{"formula": "TiSnGe₄O₁₂", "sg": "C2, #5", "xc": "r2SCAN meta-GGA", "mean atomic volume [A^3/atom]": 13.2}
{"formula": "TlGaPAs", "sg": "P3m1", "xc": "PET-OMAD-S (machine-learned potential)", "mean atomic volume [A^3/atom]": 24.9}
{"formula": "Sr2MgB2S6", "sg": "C2/m", "xc": "PET-OMAD-S+D3(BJ) (machine-learned potential)", "mean atomic volume [A^3/atom]": 19.7}
{"formula": "ordered Zr₀.₅Ti₀.₅O₂", "sg": "Pmn2₁, #31", "xc": "DFT (PBE)", "mean atomic volume [A^3/atom]": 11.9}
{"formula": "ordered ScGa₀.₅Al₀.₅O₃", "sg": "R3, #146", "xc": "DFT (PBE)", "mean atomic volume [A^3/atom]": 10.5}
{"formula": "AgAl", "sg": "R-3m", "xc": "EAM (force field)", "mean atomic volume [A^3/atom]": 16.7, "experiment": "volume 17.18 Å³/atom (diffraction)"}
{"formula": "CdMgZnO₃", "sg": "P1, #1", "xc": "MACE-MPA-0 (machine-learned potential)", "mean atomic volume [A^3/atom]": 13.8}
{"formula": "IrO₂", "sg": "P4₂/mnm, #136", "xc": "DFT (PBEsol)", "mean atomic volume [A^3/atom]": 10.6, "experiment": "volume 10.68 Å³/atom (diffraction)"}
{"formula": "ordered SrZr₀.₅Ti₀.₅O₃", "sg": "P4/mmm, #123", "xc": "DFT (PBE)", "mean atomic volume [A^3/atom]": 13.3}
{"formula": "Pt₄Ag", "sg": "P1̄, #2", "xc": "EAM (force field)", "mean atomic volume [A^3/atom]": 15.1}
{"formula": "CsRbH2", "sg": "P4/mmm", "xc": "optB88-vdW", "mean atomic volume [A^3/atom]": 29.5}
{"formula": "CsRbO2", "sg": "Imm2", "xc": "SevenNet-0 (machine-learned potential)", "mean atomic volume [A^3/atom]": 25.9}
{"formula": "BaPb₂Ti₃O₉", "sg": "P3m1, #156", "xc": "DFT (PBE)", "mean atomic volume [A^3/atom]": 13.1}
{"formula": "ordered InAs₀.₇₅Sb₀.₂₅", "sg": "P4̄3m, #215", "xc": "PET-MAD-S 1.6 (machine-learned potential)", "mean atomic volume [A^3/atom]": 30.0}
{"formula": "K₂AgBi", "sg": "Cmcm, #63", "xc": "MACE-MPA-0 (machine-learned potential)", "mean atomic volume [A^3/atom]": 36.6, "experiment": "K2AgBi (C2221): volume 35.01 Å³/atom (diffraction)"}
{"formula": "Fe3CoIr3In", "sg": "Pmmm", "xc": "DFT (PBEsol)", "mean atomic volume [A^3/atom]": 13.5}
{"formula": "α-TiCl₃", "xc": "rev-vdW-DF2", "mean atomic volume [A^3/atom]": 22.3, "experiment": "volume 24.04 Å³/atom (diffraction)"}
{"formula": "Ni₂AgIn", "sg": "P6̄m2, #187", "xc": "DFT (PBEsol)", "mean atomic volume [A^3/atom]": 15.8}
{"formula": "ordered Al₀.₅Ga₁.₅NP", "sg": "P3m1, #156", "xc": "PET-OMAD-S (machine-learned potential)", "mean atomic volume [A^3/atom]": 15.5}
{"formula": "ordered Hf₀.₂₅Zr₀.₇₅N", "sg": "Pm3̄m, #221", "xc": "DFT (PBEsol)", "mean atomic volume [A^3/atom]": 11.7}
{"formula": "Al₄Co₃Ru", "sg": "Im3̄m, #229", "xc": "PET-MAD-S 1.6 (machine-learned potential)", "mean atomic volume [A^3/atom]": 11.9}
{"formula": "Rb₅Ca₂As₃", "sg": "I4/mmm, #139", "xc": "AM05", "mean atomic volume [A^3/atom]": 36.2}
{"formula": "Ga₂AlP₂As", "sg": "P3m1, #156", "xc": "DFT (PBEsol)", "mean atomic volume [A^3/atom]": 21.0}
{"formula": "ordered Mg₀.₅Cd₀.₅S", "sg": "R3̄m, #166", "xc": "PET-MAD-S 1.6 (machine-learned potential)", "mean atomic volume [A^3/atom]": 19.0}